As measured, Fe0.5Ni0.5 (alloy, Fm-3m) has a saturation moment per atom of 1.65 μB (magnetisation). Within PBEsol, NiFe (No. 166) is found to have a magnetic moment per atom of 1.53 Bohr magnetons per atom. BaPbW₂O₈ (No. 82) was studied in LDA, where its atomic volume equals 15.1 Å^3/atom. BaSrHfTiO6 (Pmmm) was studied in PBE, where its formation energy equals -3.20 eV per atom. Measurements on Pt (Fm-3m) find a volume of 15.09 Å³/atom (diffraction). Pt was studied in LDA, where its atomic volume equals 14.7 Å^3/atom. ordered PbS₀.₂₅Se₀.₂₅Te₀.₅ (No. 25) (+1.6% biaxial strain parallel to (001), zero out-of-plane strain) was studied in PBE, where its mean NN distance equals 3.101 Å, its shortest S nearest-neighbour distance equals 2.953 Å and its longest S bond length in the first coordination shell equals 3.253 Å. ordered Cd₂Ge₀.₅Si₀.₅O₄ (No. 156) was studied in MACE-MPA-0 (machine-learned potential), where its atomic volume equals 14.1 Å^3/atom. Within PBE+SOC, fcc In is found to have a density of states within about 0.2 eV of the Fermi energy of 0.441 states/eV per atom and a mean Fermi velocity ⟨v_F⟩ of 14.84 10⁵ m/s. Within PBEsol0, ordered Sn₀.₅Ge₀.₅S (No. 31) (shear strain of +1.8% between the [001] and [100] directions) is found to have a computed band gap of 1.80 eV. Within PBE, Sc₂HfGeO₇ (No. 8) (pressure: 5 GPa) is found to have an electron band mass of 0.55 mₑ. Within r²SCAN, rock-salt NbN (pressure: 5 GPa) is found to have a mean Fermi velocity ⟨v_F⟩ of 8.721 10⁵ m/s. Ti2CSi (R-3m) (-0.75% biaxial strain in the (10-10) plane) was studied in PBEsol, where its density of states within about 0.2 eV of the Fermi energy equals 0.454 states/eV per atom, its mean Fermi velocity ⟨v_F⟩ equals 4.177 10⁵ m/s, its strain-induced change in total energy equals 1.506 meV/atom and its avg. in-plane stress (+ = tension) equals -2.692 GPa. Within r2SCAN+rVV10, ordered Mg₀.₅Zn₀.₅O (No. 8) (under uniaxial strain of +4.5% in the [010] direction) is found to have an electron band mass of 0.28 mₑ. Experimentally, TaN (P-6m2) has a bulk modulus of 369 GPa (powder, synchrotron XRD in a diamond anvil cell to 41 GPa). Within r²SCAN, TaN (No. 186) is found to have a bulk modulus B of 264 GPa. ordered W₀.₇₅Mo₀.₂₅O₃ (No. 25) (+2.25% biaxial strain parallel to (001), zero out-of-plane strain) was studied in HSE06@PBE, where its computed minimum direct band gap equals 1.911 eV. A two-dimensional structure of ordered Hf₀.₅Ti₀.₅S₂ (using the HfTiSe₄ cell parameters) was studied in PBEsol, where its hole eff. mass (directional harmonic avg.) equals 0.194 mₑ. delta-HfN was studied in LDA (remark: doubtful: it includes the strain energy of another functional's geometry), where its ΔE relative to P63/mmc equals -29.26 meV/atom. Experimentally, unstrained BN (zinc blende (cubic), F-43m) has a highest zone-centre phonon of 1056 cm⁻¹ (Raman scattering). BN (F-43m) (+1.5% biaxial strain in the (111) plane) was studied in PBEsol (remark: without LO-TO splitting), where its top zone-centre optical mode equals 1044 cm⁻¹. B1 HfC (biaxially strained by -1% in the (001) plane) was studied in PBE, where its frequency of the lowest Γ-point optical mode (negative values denote imaginary frequencies) equals 410.6 cm⁻¹. Within PBEsol, YGaN₂ (No. 115) is found to have a hole eff. mass (directional harmonic avg.) of 1.454 mₑ. MnBr₂ (No. 12) (biaxially strained by -0.8% in the (001) plane) was studied in rVV10 (remark: doubtful), where its hole eff. mass (directional harmonic avg.) equals 1.408 mₑ. In the lab, unstrained EuGa4 (I4/mmm) shows a saturation moment per atom of 1.38 μB (single crystal, in a saturating field, saturation magnetization). Within LDA (VWN), EuGa₄ (No. 139) (biaxially strained by +3% in the (001) plane) is found to have a magnetic moment per atom of 1.37 Bohr magnetons per atom. Experiment gives WP (Pnma) a volume of 14.39 Å³/atom (diffraction). orthorhombic WP was studied in LDA, where its atomic volume equals 14.1 Å^3/atom. Sc₂ZnSnO₆ (No. 187) was studied in MACE-MPA-0+D3(BJ) (machine-learned potential), where its c44 equals 61.44 GPa. Within PBEsol, pyrochlore Y₂Mn₂O₇ (under uniaxial strain of -1.5% in the [001] direction) is found to have a largest atomic spin magnetic moment of 2.473 μ_B, a strain-induced change in total energy of 2.204 meV/atom and a σ_uniaxial (tensile > 0) of -4.235 GPa. Within LAK, B2 MgAu (No. 221) is found to have a density of states within about 0.2 eV of the Fermi energy of 0.265 states/eV per atom and a mean Fermi velocity ⟨v_F⟩ of 13.83 10⁵ m/s. Within PBE, Nb₂TiRe (No. 10) is found to have an atomic volume of 16.7 Å^3/atom. As measured, SnO2 (cassiterite, P42/mnm) has a density of 6.99 g/cm³ (gem-quality mineral). SnO₂ (No. 180) was studied in PBEsol, where its theoretical density equals 3.690 g/cm^3, its mean NN distance equals 1.934 Å, its cell length a equals 5.974 Å, its lattice parameter c equals 6.583 Å and its mean Sn-site bond distance (CN = 4) equals 1.934 Å. Within PW91, ZrFe6Si6 (P6/mmm) (remark: not the ground state; doubtful: it includes the strain energy of another functional's geometry) is found to have a formation energy of -0.44 eV per atom. Within PBEsol, Heusler MnNi₂Al (under uniaxial strain of -3% in the [001] direction) is found to have a density of states within about 0.2 eV of the Fermi energy of 0.660 states/eV per atom, a mean Fermi velocity ⟨v_F⟩ of 4.249 10⁵ m/s, a spin polarisation of the electronic states near the Fermi level of -33.32 %, a largest atomic spin magnetic moment of 3.181 μ_B, a strain-induced change in total energy of 1.607 meV/atom and a σ_uniaxial (tensile > 0) of -1.296 GPa. Within MACE-MPA-0 (machine-learned potential), NbAu (P4/nmm) is found to have an atomic volume of 18.3 Å^3/atom. PdAuSn₈ (No. 21) was studied in PET-MAD-S 1.6 (machine-learned potential) (remark: without LO-TO splitting), where its top zone-centre optical mode equals 141 cm⁻¹. Within LDA, Mn₂IrCo (No. 12) (pressure: 7.5 GPa) (remark: not the ground state) is found to have a magnetic moment per atom of 0.00 Bohr magnetons per atom.